First-principles data

Calculations on Au$_6$CdInSc$_8$ (space group C2/m) with PBEsol yield an enthalpy of formation of -0.72 eV/atom.
Calculations on O$_3$SnZr (space group P4mm) (+1% uniaxial deformation along [110], cell otherwise fixed) with PBEsol yield a hole effective mass (harmonic mean over directions) of 0.509 m0.
Calculations on Co$_3$Fe$_2$Pt (space group P-3m1) (-2.4% strain applied along the [0001] axis) with PET-OMat-S (machine-learned potential) yield an elastic strain energy of 7.449 meV per atom and a uniaxial stress (tension positive) of -8.566 GPa.
With HSE06, we obtain for Al$_4$Ca$_2$Ga$_3$Li (space group P-4m2) a DOS near E$_F$ (about ±0.2 eV) of 0.180 states/eV per atom, a Hill shear modulus of 41.36 GPa, a VRH-averaged elastic modulus E of 99.72 GPa, an elastic stiffness coefficient c$_{11}$ of 102.9 GPa, an elastic stiffness coefficient c$_{12}$ of 36.25 GPa and an elastic stiffness coefficient c$_{13}$ of 24.05 GPa.
With HSE06, we obtain for CuTa2O6 (space group P-421m) a net magnetization of 0.11 μ_B/atom.
With HSE12s, we obtain for Li$_7$Rh (space group Fm-3m) a calculated E$_{gap}$ of 0.00 eV.
As measured, BiFeO3 (R3c) has an ordered moment of 3.9 μB (for Fe, give or take 0.2, including the spin that spreads onto neighbouring oxygen, at 5 K, by inelastic neutron scattering, on a single crystal). With HSE06, we obtain for rhombohedral BiFeO3 (space group R3c) (+5.4% shear strain between [1-100] and [11-20]) a calculated min. direct gap of 3.541 eV, a largest local spin magnetic moment μ$_{spin}$ of 4.061 μB, an elastic strain energy of 6.344 meV per atom and a shearing stress of 2.965 GPa.
Calculations on Mn2SeTe (space group P3m1) with MACE-MPA-0 (machine-learned potential) (remark: not the ground state) yield a Hill shear modulus of 13.72 GPa, a VRH-averaged elastic modulus E of 36.81 GPa, an elastic stiffness coefficient c$_{11}$ of 57.56 GPa, an elastic stiffness coefficient c$_{12}$ of 28.49 GPa, an elastic stiffness coefficient c$_{13}$ of 27.16 GPa and an elastic stiffness coefficient c$_{33}$ of 66.93 GPa.
Calculations on LaLuN$_4$O$_2$Ta$_2$ (space group Fmm2) with r2SCAN yield an a of 7.791 Å, a unit-cell edge length b of 7.844 Å, a c lattice constant of 8.249 Å, a density ρ of 10.06 g/cc and an average nearest-neighbor distance of 2.100 Å.
Calculations on Pt2Si (space group I4/mmm) (+1% uniaxial strain along [110]) with rMS-RPBEl yield a DOS near E$_F$ (about ±0.2 eV) of 0.261 states/eV per atom, a ⟨v$_F$⟩ of 9.888 10⁵ m/s, an elastic strain energy of 1.730 meV per atom and a uniaxial stress (tension positive) of 3.364 GPa.
With PET-OMat-S (machine-learned potential), we obtain for Ag$_2$CuInS$_4$ (space group I-42m) ((001) biaxial strain, ε = +1.6%) an elastic strain energy of 1.403 meV per atom and a mean in-plane stress σ$_∥$ (positive = tensile) of 0.611 GPa.
Calculations on TaNbS4 (space group P-3m1) (-2% biaxial strain in the (0001) plane) with rVV10 yield a volume of 19.2 Å^3/atom.
Calculations on Co$_6$Sc$_4$TaZr (space group I4/mmm) with SevenNet-0 (machine-learned potential) yield an incompressibility of 129 GPa.
In experiments on unstrained La2CuO4 (Cmce), the volume is 13.63 Å³/atom (diffraction). Calculations on La2CuO4 (space group Cmce) (-1.5% uniaxial strain along [010]) with r2SCAN yield a volume of 13.6 Å^3/atom.
Calculations on δ-TiH2 (space group Fm-3m) with r2SCAN (remark: doubtful: the cells may differ in a second way, such as a distortion that only some of them made, so their differences needn't come from the stated change; without LO-TO splitting) yield an ω$_{max}$(Γ) of 1323 cm^-1.
Calculations on Ir$_7$Pt (space group Fmm2) (+1.5% strain applied along the [001] axis) with r2SCAN yield an a of 5.455 Å, a unit-cell edge length b of 8.894 Å, a c lattice constant of 9.616 Å, a density ρ of 21.93 g/cc, an average nearest-neighbor distance of 2.714 Å and a shortest center-to-vertex distance in the Pt coordination polyhedron of 2.727 Å.
With MACE-MPA-0 (machine-learned potential), we obtain for In$_3$Sc$_5$ (space group C2/m) (remark: doubtful) a lowest q = 0 optical phonon frequency ν$_{opt}$ (minus sign if imaginary) of 13.73 cm^-1.
With HSE06, we obtain for Al$_4$SSeSi$_2$ (space group C2) an a of 7.945 Å, a unit-cell edge length b of 11.38 Å, a c lattice constant of 5.618 Å, a density ρ of 2.543 g/cc and an average nearest-neighbor distance of 2.423 Å.
Calculations on In2B2As3Sb (space group Fmm2) with PBEsol yield a volume of 21.3 Å^3/atom.
Calculations on LuSe$_5$ (space group Cmcm) (+3% equibiaxial strain in (010), other strain components zero) with r²SCAN+D3(BJ) yield an average nearest-neighbor distance of 2.634 Å, a shortest center-to-vertex distance in the Se coordination polyhedron of 2.399 Å and a longest center-to-vertex distance in the Se coordination polyhedron of 3.029 Å.
Calculations on Zr6WSb2 (space group P-62m) with optB86b-vdW yield a DOS near E$_F$ (about ±0.2 eV) of 0.786 states/eV per atom.
With r²SCAN+rVV10, we obtain for C10H10I2N2Pd (space group C2/m) (remark: doubtful) a hole effective mass (harmonic mean over directions) of 2.462 m0.
With PBEsol, we obtain for IrTa$_2$ (space group I4/mmm) (+1% strain applied along the [001] axis) a calculated E$_{gap}$ of 0.00 eV.
With PBEsol, we obtain for tetragonal AuBr$_3$Cs perovskite ((001) biaxial strain, ε = -1.6%) (remark: doubtful: the gap is so narrow that the bands may be inverted) a hole effective mass (harmonic mean over directions) of 0.101 m0.